crystal	space group	system	functional	remark	highest phonon wavenumber at q = 0 (without LO–TO splitting) [cm⁻¹]	lab value
C$_{12}$H$_{11}$Cl$_3$CoN$_6$	P$\bar{1}$	-	r²SCAN+D3(BJ)	without LO-TO splitting	3434	-
In$_2$Ga$_2$NSb$_3$	P3m1	-	PET-OMat-S (machine-learned potential)	without LO-TO splitting	497	-
rock-salt InP	Fm$\bar{3}$m	-	r2SCAN meta-GGA	without LO-TO splitting	155	InP (zinc blende, F-43m): highest zone-centre phonon = 305 cm⁻¹ (single crystal, 300 K, Raman scattering)
Mn-Rh-Ni-In compound MnRhNiIn	Pmmm	-	r2SCAN meta-GGA	without LO-TO splitting	242	-
Ca2Pd3Ga	R-3m	-	DFT (PBEsol)	without LO-TO splitting	247	-
Sn2Pb7Si	Cm	-	PET-OMAD-S (machine-learned potential)	without LO-TO splitting	264	-
ScHfP$_2$ (scandium hafnium phosphide)	R$\bar{3}$m	-	MACE-MPA-0 (machine-learned potential)	without LO-TO splitting	350	-
Nb-Cu compound Nb$_4$Cu$_3$	P6/mmm	-	PET-MAD-S 1.6 (machine-learned potential)	without LO-TO splitting	301	-
Sr$_2$CaGa$_2$As$_4$ (strontium calcium gallium arsenide)	C2/m	-	PET-MAD-S 1.6 (machine-learned potential)	without LO-TO splitting	258	-
TiSeS$_4$	P2/m	-	PET-OMAD-S+D3(BJ) (machine-learned potential)	doubtful: it relaxed to a cell whose proportions differ from the given one's by over 8%; without LO-TO splitting	368	-
CIAs	Pmmn	-	PET-OMat-S+D3(BJ) (machine-learned potential)	without LO-TO splitting	1228	-
CaSbO$_3$	C2/m	-	DFT (PBEsol)	without LO-TO splitting	606	-
C$_4$H$_6$I$_2$N$_2$Zn	Cmcm	-	rVV10	without LO-TO splitting	3051	-
Cs$_2$PbF$_2$Br$_4$	I4/mmm	-	PET-MAD-S 1.6 (machine-learned potential)	without LO-TO splitting	433	-
SrCuZnAs$_2$ (strontium copper zinc arsenide)	I$\bar{4}$m2	-	PET-MAD-S 1.6 (machine-learned potential)	without LO-TO splitting	206	-
ordered Ti$_{0.25}$Zr$_{0.75}$O$_2$	P$\bar{4}$m2	-	DFT (PBEsol)	without LO-TO splitting	673	-
Pt-Zn-Al-Ga compound Pt$_6$Zn$_3$Al$_2$Ga	Cmmm	-	PET-OMat-S (machine-learned potential)	without LO-TO splitting	311	-
C$_{18}$H$_8$B$_2$N$_4$O$_4$	P$\bar{1}$	at 2 GPa	CHGNet 0.3.0+D3(BJ) (machine-learned potential)	without LO-TO splitting	3214	-
C$_{16}$H$_6$F$_4$N$_2$O$_2$	P2$_1$/c	-	PET-OMat-S+D3(BJ) (machine-learned potential)	without LO-TO splitting	3222	-
Rb2NaFeBr6	Fm-3m	-	PET-OMat-S (machine-learned potential)	not the ground state; without LO-TO splitting	175	-
wurtzite InN	P6$_3$mc	-	r2SCAN meta-GGA	without LO-TO splitting	573	InN (F-43m): highest zone-centre phonon = 457 cm⁻¹ (film, Raman scattering)
Fe-Al-Ga compound Fe$_3$Al$_2$Ga	P$\bar{3}$m1	-	DFT-LDA	without LO-TO splitting	382	-
YLuC$_3$N$_6$	Cm	-	PET-OMAD-S (machine-learned potential)	without LO-TO splitting	2085	-
Ti-Pt-Pd compound Ti$_4$Pt$_5$Pd	P4/mmm	-	DFT (PBEsol)	without LO-TO splitting	295	-
Al5As4P	I-4	-	DFT (PBEsol)	without LO-TO splitting	406	-
Li$_4$NCl	R$\bar{3}$m	-	DFT (PBEsol)	without LO-TO splitting	619	-
Ti$_2$RuGe$_2$ (titanium ruthenium germanide)	P4/mbm	-	DFT (PBEsol)	without LO-TO splitting	319	-
Fe-Pt-Ni compound FePtNi$_4$	Cmmm	-	EAM (force field)	without LO-TO splitting	298	-
Ni2NbGe2	I4/mmm	-	HSE06 hybrid DFT	without LO-TO splitting	333	-
Sc$_2$In$_2$Sb$_3$F$_3$	C2	-	PET-MAD-S 1.6+D3(BJ) (machine-learned potential)	without LO-TO splitting	410	-
Mn6NiBi2	P-62m	-	DFT (PBEsol)	not the ground state; without LO-TO splitting	250	-
Y$_4$CuO$_7$ (yttrium copper oxide)	C2/m	-	MACE-MPA-0 (machine-learned potential)	without LO-TO splitting	545	-